DFT results

| Compound | Symmetry | experiment | Method | Remark | Result |
|---|---|---|---|---|---|
| Li<sub>2</sub>CaAs<sub>2</sub> | I4/mmm | - | r2SCAN+rVV10 | - | calculated band gap E<sub>g</sub> 0.00 eV |
| RbZnAs | P6<sub>3</sub>/mmc | - | HSE06 | - | calculated band gap E<sub>g</sub> 1.01 eV |
| Mn2CrSbO6 | P21/c | - | r2SCAN+U | - | magnetic moment 0.00 Bohr magnetons per atom |
| Rb<sub>2</sub>MoO<sub>4</sub> (rubidium molybdate) | R3m | Rb2MoO4 (C2/m): volume 20.24 Å³/atom (diffraction) | r2SCANh | - | cell volume per atom 24.2 Å3/atom |
| Rb<sub>2</sub>CrO<sub>3</sub> | Pbcn | - | PBEsol+DMFT at 600 K | - | magnetic-ion contribution to the states at the poorer edge of that gap 66 % |
| orthorhombic barium carbonate | Pnma | density 4.308 g/cm³ | PBE | - | ρ<sub>calc</sub> 4.02 g/cc; formation energy ΔE<sub>cp</sub> relative to the most competing phases 14 meV/atom; E<sub>coh</sub> per atom 6.10 eV/atom |
| Ca4MnSe5 | R-3m | - | r2SCAN+rVV10 | - | calculated direct band gap 2.05 eV |
| double perovskite La<sub>2</sub>FeCrO<sub>6</sub> | R-3 | - | r2SCAN+rVV10 | - | enthalpy of formation -3.04 eV/atom |
| KCu<sub>3</sub>S<sub>2</sub> | P6<sub>3</sub>/mmc | KCu3S2 (CsAg3S2 type, C2/m): density 4.46 g/cm³ (X-ray density, X-ray diffraction); KCu3S2 (C2/m): band gap 1.46 eV (powder, UV-vis absorption) | HSE06 | - | calculated direct band gap 2.41 eV; ρ<sub>calc</sub> 3.05 g/cc |
| Mn<sub>4</sub>Pt<sub>3</sub>Sb<sub>4</sub> | P-43m | - | PBE | - | ρ<sub>calc</sub> 9.46 g/cc; formation energy ΔE<sub>cp</sub> relative to the most competing phases 137 meV/atom; E<sub>coh</sub> per atom 4.11 eV/atom; DOS at the Fermi level 0.39 per eV per atom |
| TiWP<sub>2</sub> | P6<sub>3</sub>/mmc | - | r2SCAN | - | enthalpy of formation -0.88 eV/atom |
| Zr<sub>3</sub>Pb | Pm-3m | - | PBE | - | ρ<sub>calc</sub> 8.69 g/cc; formation energy ΔE<sub>cp</sub> relative to the most competing phases 14 meV/atom; E<sub>coh</sub> per atom 5.54 eV/atom; DOS at the Fermi level 1.27 per eV per atom |
| KPt<sub>2</sub>Ge<sub>2</sub> | I4/mmm | - | r2SCAN | - | ρ<sub>calc</sub> 8.48 g/cc; formation energy ΔE<sub>cp</sub> relative to the most competing phases 55 meV/atom; E<sub>coh</sub> per atom 4.46 eV/atom; DOS at the Fermi level 0.49 per eV per atom |
| La<sub>2</sub>IrAu | Pmc2<sub>1</sub> | - | r2SCAN | - | ρ<sub>calc</sub> 10.66 g/cc; formation energy ΔE<sub>cp</sub> relative to the most competing phases 5 meV/atom; E<sub>coh</sub> per atom 5.49 eV/atom; DOS at the Fermi level 0.72 per eV per atom |
| Li2RhGa | F-43m | - | PBE | - | G 34 GPa; E 90 GPa |
| AgGaI<sub>4</sub> | I-4 | - | r2SCAN | - | ρ<sub>calc</sub> 4.60 g/cc; formation energy ΔE<sub>cp</sub> relative to the most competing phases -33 meV/atom; E<sub>coh</sub> per atom 2.31 eV/atom |
| K<sub>3</sub>TaTe<sub>4</sub> | P-42<sub>1</sub>c | - | PBE | - | ρ<sub>calc</sub> 4.10 g/cc; E<sub>coh</sub> per atom 3.34 eV/atom |
| KTcO(AsO<sub>4</sub>) | P-1 | - | r2SCAN | - | site magnetic moment (max.) 1.41 Bohr magnetons; saturation magnetisation μ_0M_s 0.00 T |
| LuOCl (lutetium oxychloride) | R-3m | - | HSE06 | - | calculated direct band gap 6.35 eV |
| RbPtP | P6<sub>3</sub>/mmc | - | r2SCAN+rVV10 | - | cell volume per atom 25.0 Å3/atom |
| RbHgNbF<sub>6</sub> | F-43m | - | r2SCAN | - | magnetic moment 0.00 Bohr magnetons per atom |
| Rb3(SeO4)2 | C2/m | - | r2SCAN | the magnetic order is undecided | site magnetic moment (max.) 0.16 Bohr magnetons; saturation magnetisation μ_0M_s 0.05 T; lowest energy among non-FM spin configurations, referenced to FM 0.0 meV per magnetic atom |
| YPt<sub>5</sub> | P6/mmm | - | r2SCAN | - | magnetic moment 0.00 Bohr magnetons per atom |
| Zr2CoP | P21/m | - | r2SCAN | - | ρ<sub>calc</sub> 6.77 g/cc; formation energy ΔE<sub>cp</sub> relative to the most competing phases 12 meV/atom; E<sub>coh</sub> per atom 5.83 eV/atom; DOS at the Fermi level 0.67 per eV per atom |
| Yb<sub>2</sub>ZrS<sub>4</sub> | Cmmm | - | the Hubbard-I limit (on PBEsol, with multiplets scaled to measurement) | - | f-ion valence in the Hubbard-I approximation 2 |
| Cs<sub>2</sub>EuF<sub>6</sub> | I4/mmm | - | r2SCAN | - | enthalpy of formation -3.08 eV/atom |
| BaNi<sub>2</sub>Si<sub>2</sub> | Cmcm | - | r2SCAN+rVV10 | - | enthalpy of formation -0.59 eV/atom |
| NbMn2Si2 | I4/mmm | - | r2SCAN | the magnetic order is undecided | site magnetic moment (max.) 2.40 Bohr magnetons; saturation magnetisation μ_0M_s 0.81 T; unsigned degree of spin polarisation at E<sub>F</sub> 24 %; lowest energy among non-FM spin configurations, referenced to FM 1.5 meV per magnetic atom |
| Th<sub>2</sub>Ru<sub>3</sub>Ir<sub>3</sub>B<sub>4</sub>(110) surface | Imm2 | - | r2SCAN | - | surface energy 2.04 J m-2 |
| B2O3 | Cc | B2O3 (P3121): volume 9.05 Å³/atom (diffraction) | r2SCAN | - | cell volume per atom 10.6 Å3/atom |
| BiSeI (bismuth selenoiodide) | Pnma | density 7.16 g/cm³ (298 K, X-ray); BiSeI (Pnma): smallest direct gap 1.39 eV (film, room-temperature photoluminescence peak) | HSEsol | - | calculated direct band gap 2.16 eV; ρ<sub>calc</sub> 7.09 g/cc; formation energy ΔE<sub>cp</sub> relative to the most competing phases -21 meV/atom |
| cubic perovskite barium zirconate | - | formation enthalpy -1780 kJ/mol (298 K, Barin's thermochemical tables) | PBEsol | - | enthalpy of formation -3.38 eV/atom |